DFT results

trigonal Mg₈Dy [P3̄m1]
functional: GGA-PBE
remark: 4f moments left out
magnetization M: 0.00 μB per atom

hexagonal Al₃RhSc₂ [P6₃/mmc]
functional: r²SCAN
magnetization M: 0.00 μB per atom

tetragonal MnSrO₂ [P4/mmm]
functional: r2SCAN+rVV10
maximum local moment m_max: 3.04 μ_B
magnetization: 0.00 T
abs((N_↑ − N_↓)/(N_↑ + N_↓)) at EF: 0.0 %
ferromagnetic stabilization energy relative to the lowest competing magnetic order: -11 meV per magnetic atom

defect chalcopyrite mercury indium selenide
functional: r2SCAN+rVV10
computed Eg (direct): 1.00 eV
expt.: band gap 1.45 eV

Ni2FeS4 [Fd-3m]
functional: r²SCAN
magnetization M: 0.26 μB per atom

hexagonal BiAuK₂Rb₂ [P6̄m2]
functional: r2SCAN+rVV10
atomic volume: 38.7 Å3/atom

K2P4S11 [C2]
functional: DD-r2SCANH
Eg^dir − Eg (DD-r2SCANH): 0.09 eV

LiTaWO6 [P-421m]
functional: HSE
atomic volume: 11.3 Å3/atom

stromeyerite (copper silver sulfide)
functional: r²SCAN
formation energy from the elements: -0.16 eV/atom

tetragonal ordered ScPt₂In₀.₅Al₀.₅ [P4/mmm]
functional: GGA-PBE
modulus of elasticity in shear: 26.2 GPa
modulus of elasticity: 74 GPa

orthorhombic FeCs₄S₂I₂ [Cmmm]
functional: r2SCAN+rVV10
maximum local moment m_max: 2.99 μ_B
magnetization: 0.00 T
ferromagnetic stabilization energy relative to the lowest competing magnetic order: -374 meV per magnetic atom

orthorhombic chromic fluoride [Pnma]
functional: a study of an altermagnet's splitting in HSE06 (with r2SCAN+U's k-mesh correction)
remark: from a coarse k-mesh
average altermagnetic splitting ⟨ΔE⟩ from HSE06: 0.011 eV

VW4C5 [R-3m]
functional: r²SCAN
magnetization M: 0.00 μB per atom

LiFeS2 [R3]
functional: r²SCAN
atomic volume: 24.1 Å3/atom

LuZnScTe4 [Imma]
functional: HSE
computed energy gap: 0.23 eV

tetragonal ZnCoFe₂C [P4/mmm]
functional: GGA-PBE
atomic volume: 10.6 Å3/atom

monoclinic Ti₃Mg₁₆Si₅O₃₂ [Pm]
functional: r2SCANh
atomic volume: 10.6 Å3/atom

CsBaTa2S6 [P-6]
functional: r²SCAN
magnetization M: 0.00 μB per atom

Li7VN4 [P42/nmc]
functional: the RPA on formation and cohesion (on PBEsol's orbitals)
formation energy E_f at the RPA level: -0.81 eV/atom
RPA cohesive energy: 3.69 eV/atom

KCrBr2F2 [P-62m]
functional: r2SCAN+U
magnetization M: 0.00 μB per atom

monoclinic AlLi₅S₄ [Pm]
functional: HSE
magnetization M: 0.00 μB per atom

trigonal dilithium iron disulfide [P3m1]
functional: GGA-PBE
magnetization M: 0.00 μB per atom

Cs2PtIrO4 [Amm2]
functional: r²SCAN
maximum local moment m_max: 1.11 μ_B
magnetization: 0.00 T
ferromagnetic stabilization energy relative to the lowest competing magnetic order: -44 meV per magnetic atom

trigonal AlLi₃O₃ [P3̄1m]
functional: r²SCAN
crystallographic density Dx: 2.76 g/cm^3
energy above the lowest-energy combination of other phases: 193 meV atom⁻¹
cohesive energy (E_coh): 4.77 eV/atom